Simulation summary

Ga4Ag2Ca [I4/mmm] was studied in PBEsol, where its volume equals 18.6 Å³/atom.
YBaSe2F [P4/mmm] was studied in rev-vdW-DF2, where its volume equals 27.4 Å³/atom.
Within PBEsol, Ta2AsPO10 [P-4m2] is found to have a volume of 12.3 Å³/atom.
Hf2TaVC4 [Cmmm] was studied in PBEsol, where its volume equals 11.0 Å³/atom.
Within SCAN+rVV10, Ag5Sr [P6/mmm] (+3% isotropic strain within the (11-20) plane) is found to have a volume of 21.7 Å³/atom. In experiments on unstrained Ag5Sr (P6/mmm), the volume is 21.47 Å³/atom (diffraction).
AuPtLa2 [R3m] was studied in WC, where its volume equals 27.7 Å³/atom.
Within PBEsol, A15 Cr3Si (-1.2% isotropic strain within the (110) plane) is found to have a volume of 10.9 Å³/atom. Experimentally, unstrained Cr3Si (Pm-3n) has a volume of 11.81 Å³/atom (diffraction).
Within PET-OMAD-S+D3(BJ) (machine-learned potential), pyrochlore Lu2Ti2O7 [Fd-3m] (+0.5% uniaxial strain along [001]) is found to have a volume of 11.2 Å³/atom.
SrNiSn2Ge [I4mm] was studied in HSE06, where its volume equals 22.5 Å³/atom.
Sr2Li2HfSe5 [C2/m] was studied in HSE06, where its volume equals 24.5 Å³/atom.
ScBr2Cl [P1] was studied in rVV10, where its volume equals 28.8 Å³/atom.
Within r2SCAN, Ga2Ag2MgSr [P-3m1] is found to have a volume of 21.9 Å³/atom.
Within PBEsol, gamma′-Pt3Al is found to have a volume of 14.5 Å³/atom.
NaN3 [I4/mcm] was studied in optPBE-vdW, where its volume equals 12.8 Å³/atom.
Within LDA, Ge2SeTe [R3m] (+2% isotropic strain within the (0001) plane) is found to have a volume of 25.6 Å³/atom.
Within PET-OMat-S (machine-learned potential), GaP [P63/mmc] (pressurized to 2 GPa) is found to have a volume of 17.0 Å³/atom. In experiments on GaP (F-43m) at ambient pressure, the volume is 20.24 Å³/atom (diffraction).
Within HSE06, LiRhCa2N [P4/mmm] is found to have a volume of 19.4 Å³/atom.
Within r2SCAN, Al2In2PAs3 [P3m1] (+1.2% isotropic strain within the (10-10) plane) is found to have a volume of 25.3 Å³/atom.
Within r2SCAN, SnScBa [P4/nmm] is found to have a volume of 34.3 Å³/atom.
Within optB88-vdW, Nb2PtNi [P4/mmm] is found to have a volume of 15.5 Å³/atom.
Within r2SCAN, NbTaLu4K2O12 [Cm] is found to have a volume of 13.4 Å³/atom.
Within HSE06, Ag3Pt2 [Immm] is found to have a volume of 16.4 Å³/atom.
Within HSE06, Pb2AuNi [P-3m1] (-2.4% isotropic strain within the (10-10) plane) is found to have a volume of 21.4 Å³/atom.
LaIBr2 [Cmc21] was studied in rVV10, where its volume equals 34.7 Å³/atom.